Simulation summary

We ran LDA on Rb2KBiF6 in #225 and found that its computed E_gap is 4.56 eV.

When BiCuSeO in #129 is calculated with r2SCAN, the computed E_gap is 0.56 eV. In experiments on BiCuSeO (P4/nmm), the band gap is 0.8 eV (ZrSiCuAs type, approximate).

We ran rSCAN on VNb5C6 in #155 (at 3 GPa) and found that its computed E_gap is 0.00 eV.

We ran LDA on Ca3Ag3P2As in P-6 (-3% uniaxial strain along [1-100], other dimensions held) and found that its computed E_gap is 0.00 eV.

When Tl2SnTe3 in #12 (-2.4% biaxial strain in the (001) plane) is calculated with LDA, the computed E_gap is 0.00 eV.

We ran r2SCAN on a free-standing 2D crystal of magnesium monoxide and found that its computed E_gap is 3.54 eV.

We ran LDA on Ta4GeC3 in #215 (on the lattice of Ti4GeC3) and found that its computed E_gap is 0.00 eV.

We ran HSE06@PBE on cubic potassium tetrahydridoborate in #216 (-2% uniaxial strain along [110]) and found that its computed E_gap is 7.39 eV.

We ran PBE on LiH2N in P42/ncm and found that its computed E_gap is 3.52 eV.

We ran PBEsol on TiSn3S8 in R-3m (on the lattice of ZrSn3S8) and found that its computed E_gap is 0.38 eV.

We ran HSE06@PBE on Mg2CdZnO4 in #6 (+1.6% biaxial strain in the (001) plane, other dimensions held) and found that its computed E_gap is 2.61 eV.

We ran r2SCAN on Ta2NbN3 in P-62m (at 2 GPa) and found that its computed E_gap is 0.00 eV.

We ran GW (G0W0@PBE) on zinc silicon nitride in #160 (+1.6% biaxial strain in the (0001) plane) and found that its computed E_gap is 1.56 eV.

We ran GW (G0W0@PBE) on Ga2TeSe in #156 and found that its computed E_gap is 1.06 eV. Measurements on GaTe0.5Se0.5 (alloy, monoclinic, C2/m) find a band gap of 1.8 eV (nanostructure, photoluminescence).

We ran GW (G0W0@PBEsol) on double perovskite Ba2YBiO6 in #225 and found that its computed E_gap is 3.91 eV.

We ran mBJ on HfRuTi2O8 in #89 and found that its computed E_gap is 1.53 eV.

We ran HSE03 on GaBNSb in #187 and found that its computed E_gap is 0.00 eV.

We ran PBE+D3(BJ) on WMo3S8 in #25 and found that its computed E_gap is 0.78 eV.

We ran HSE06@PBE on orthorhombic dicalcium silicide in #62 (+5.4% shear strain between [100] and [010]) and found that its computed E_gap is 0.67 eV. Measurements on unstrained Ca2Si (Pnma) find a band gap of 0.9 eV (298 K).

We ran GW (G0W0@PBE) on AlLuO3 in #156 (remark: doubtful: the result may have an error that comes from the set-up or the analysis) and found that its computed E_gap is 2.18 eV.

We ran PBEsol on B2NP in #8 (-0.75% biaxial strain in the (001) plane) and found that its computed E_gap is 0.54 eV.

When MgZnO2 in #156 is calculated with PBEsol+U, the computed E_gap is 2.14 eV. Measurements on MgZnO2 (alloy, P63mc) find a band gap of 4.5 eV (film).

We ran PBE0 on cubic SrTiO3 in Pm-3m (started as Pmmm) and found that its computed E_gap is 4.18 eV. In experiments on it, the band gap is 3.24 eV (powder, diffuse reflectance).

When a sheet of MoS2 (-0.8% uniaxial strain in its plane, at right angles to a shortest lattice vector) is calculated with GFN1-xTB (tight binding), the computed E_gap is 1.29 eV.

We ran PBE0@PBE on MgCdZn2Se4 in Pm and found that its computed E_gap is 2.98 eV.

We ran r2SCAN on HfZr2TiO8 in #6 (-1.5% biaxial strain in the (001) plane) and found that its computed E_gap is 3.94 eV.

When Ta5Ge3 in #140 (+3.6% biaxial strain in the (001) plane, other dimensions held) is calculated with PBEsol, the computed E_gap is 0.00 eV. In the lab, unstrained Ta5Ge3 (α, I4/mcm) shows a band gap of 0 eV (metallic, no gap).

We ran PBEsol on TlYS2 in #166 and found that its computed E_gap is 1.35 eV.

We ran r²SCAN0 on SnGeSi6 in #8 (Cm order with 50% unlike pairs) and found that its computed E_gap is 1.57 eV.

We ran PBE on high quartz (silicon(IV) oxide) (+1.6% biaxial strain in the (10-10) plane, other dimensions held) and found that its computed E_gap is 5.33 eV. As measured, unstrained SiO2 (hexagonal, P3121) has a band gap of 8.9 eV (direct).

When SnGe in #53 (+1% biaxial strain in the (001) plane, other dimensions held) is calculated with LDA, the computed E_gap is 0.00 eV.

We ran PBE0@PBE on α-GaAsO4 in P3121 (+3% biaxial strain in the (11-20) plane, other dimensions held) and found that its computed E_gap is 5.54 eV.